Computed values

[optB88-vdW] ST12 Ge, +1% biaxial strain parallel to (001): calculated direct band gap = 0.365 eV
[DFT-r2SCAN] C₄H₇BrINO₂ in No. 9: atomic volume = 14 Å^3/atom
[DFT-HSE06] 6H-SiC in P63mc: calculated direct band gap = 4.159 eV, direction-averaged hole mass m_h (harmonic mean) = 0.585 m_0, median ħω of optical transitions = 8.901 eV [observed: hole mass = 1 m_e (6H, p-type, Hall measurements); SiC (3C, F-43m): smallest direct gap = 6.0 eV (298 K)]
[DFT-r2SCAN] MgAuP in No. 194, 12 GPa: atomic volume = 16 Å^3/atom
[DFT-r2SCAN] Cd2Sn3ZnO6 in P4mm (remark: doubtful: it includes the strain energy of another functional's geometry): E_f = -1.2 eV per atom
[PBEsol+DMFT] trirutile Ta₂VO₆, +2% equibiaxial strain in (100), other strain components zero (remark: not the ground state): calculated E_gap = 2.2 eV
[DFT-r2SCAN] AgZnSeH in No. 166: direction-averaged hole mass m_h (harmonic mean) = 0.427 m_0
[DFT-PBEsol] Pb₄Zr₃O₁₀ in No. 139: calculated E_gap = 2.1 eV
[DFT-PBEsol] InWN₃ in No. 26, lattice fixed to that of YWN₃: mean NN distance = 1.964 Å, avg. NN distance at the In site (8 neighbors) = 2.552 Å
[DFT-PBEsol] pre-perovskite PbTiO₃ in No. 87: atomic volume = 14 Å^3/atom [observed: volume = 14.65 Å³/atom (293 K, diffraction)]
[DFT-r2SCAN] Pb₃SnS₄ in No. 123, P4/mmm site ordering: atomic volume = 26 Å^3/atom
[DFT-HSE06] Ti₄CuNi in No. 123, 8 GPa: calculated E_gap = 0.0 eV
[PBE0] MgPb₃TeSe₃ in No. 1, lattice fixed to that of MgCd₃TeSe₃ (remark: doubtful: the step to a band edge, which was taken from another method's bands, may not hold here): calculated E_gap = 1.0 eV
[BEEF-vdW] Sc2MnZrO6 in R3, on the lattice of Sc2MnTiO6: magnetic moment = 0.5 μB/atom
[DFT-PBEsol] calcite-type FeBO3 in R-3c, +2% uniaxial strain along [0001]: direction-averaged hole mass m_h (harmonic mean) = 0.848 m_0, highest spin magnetic moment among all atomic sites = 3.818 μB, strain energy = 1.907 meV atom⁻¹, uniaxial tensile stress (negative in compression) = 3.638 GPa [observed: unstrained FeBO3 (R-3c): ordered moment = 4.7 μB (for Fe, 77 K)]
[DFT-PBEsol] FeTi₂S₄ in No. 227, 4 GPa: magnetic moment = 0.0 μB/atom
[rev-vdW-DF2] delafossite PdCoO₂ in No. 166, under +3% shear between [11̄00] and [0001]: DOS within ~0.2 eV of E_F = 0.182 states/eV per atom, mean Fermi velocity ⟨v_F⟩ = 4.791 10⁵ m/s, strain energy = 1.645 meV atom⁻¹, shear stress = 1.733 GPa
[DFT-r2SCAN] Bi in P63/mmc: DOS within ~0.2 eV of E_F = 0.578 states/eV per atom, mean Fermi velocity ⟨v_F⟩ = 13.13 10⁵ m/s
[PET-OMAD-S (machine-learned potential)] TaNbC2 in C2/m, R-3m order: atomic volume = 11 Å^3/atom
[DFT-HSE06] Pb₃F₄Br₂ in No. 164: ρ = 6.505 g cm⁻³, mean NN distance = 2.675 Å, a-axis length = 4.264 Å, cell length c = 13.90 Å, avg. NN distance at the F site (4 neighbors) = 2.595 Å
[DFT-r2SCAN] CsPbCO₃H in No. 187, 4.5 GPa: electron band mass = 0.16 m_0
[DFT-r2SCAN] GeTa₂Se₄ in No. 12: E_f = -0.6 eV per atom
[SCAN+rVV10] Fe3Al in Fm-3m, +1% biaxial strain in the (111) plane (remark: doubtful): atomic volume = 12 Å^3/atom
[MACE-MPA-0 (machine-learned potential)] BeMg3S2Te2 in R3m (remark: without LO-TO splitting): maximum zone-center phonon frequency (no LO-TO splitting) = 480 cm^-1